First-principles data

With SevenNet-0 (machine-learned potential), we obtain for WTi$_{4}$C$_{5}$ (space group R$\bar{3}$m) (+2% uniaxial strain along [0001]) an atomic volume of 10.3 Å³/atom.
When ZnCu (Pm-3m) is measured, the volume is 12.77 Å³/atom (diffraction). With RPBE, we obtain for β-brass (ZnCu) an atomic volume of 13.6 Å³/atom.
Calculations on pyrochlore LHO with PET-OMAD-S (machine-learned potential) yield an atomic volume of 14.2 Å³/atom.
With GGA-PBE, we obtain for Lu$_{2}$Y$_{2}$La$_{2}$O$_{9}$ (space group P3m1) an atomic volume of 14.5 Å³/atom.
With GGA-PBE, we obtain for NbCr4MoC6 (space group P-6m2) an atomic volume of 9.2 Å³/atom.
With GGA-PBEsol, we obtain for MnBe$_{12}$ (space group I4/mmm) an atomic volume of 8.1 Å³/atom.
Calculations on InKCs$_{2}$I$_{6}$ (space group Fm$\bar{3}$m) (-2.4% biaxial strain in the (001) plane) with r²SCAN yield an atomic volume of 46.9 Å³/atom.
With GGA-PBEsol, we obtain for FeCaF$_{4}$ (space group I4/mcm) an atomic volume of 12.6 Å³/atom.
Experimentally, TiH2 (Fm-3m) has a volume of 7.25 Å³/atom (diffraction). With SevenNet-0 (machine-learned potential), we obtain for cubic titanium(II) hydride an atomic volume of 7.2 Å³/atom.
With CHGNet 0.3.0 (machine-learned potential), we obtain for InGa3N4 (space group Cm) (-0.5% biaxial strain in the (100) plane) an atomic volume of 12.6 Å³/atom.
As measured, Au2Th (P6/mmm) at ambient pressure has a volume of 22.25 Å³/atom (diffraction). Calculations on Au$_{2}$Th (space group P6/mmm) (at 1.5 GPa) with SevenNet-0 (machine-learned potential) yield an atomic volume of 22.5 Å³/atom.
With rev-vdW-DF2, we obtain for Ge$_{2}$BiSb$_{3}$Te$_{8}$ (space group Cm) (at 3 GPa) an atomic volume of 29.9 Å³/atom.
Calculations on ordered Hg$_{0.8}$Zn$_{0.2}$Te (space group I$\bar{4}$m2) with PET-OMAD-S (machine-learned potential) yield an atomic volume of 33.2 Å³/atom.
With PET-OMAD-S+D3(BJ) (machine-learned potential), we obtain for ZrI4 (space group P2/c) (+2.4% uniaxial strain along [100]) an atomic volume of 35.8 Å³/atom.
With PET-OMat-S+D3(BJ) (machine-learned potential), we obtain for stannic sulfide (space group Fd$\bar{3}$m) an atomic volume of 23.0 Å³/atom.
As measured, NiSi (Pnma) has a volume of 12.10 Å³/atom (diffraction). Calculations on nickel monosilicide (space group Pmmn) with PET-OMat-S (machine-learned potential) yield an atomic volume of 11.6 Å³/atom.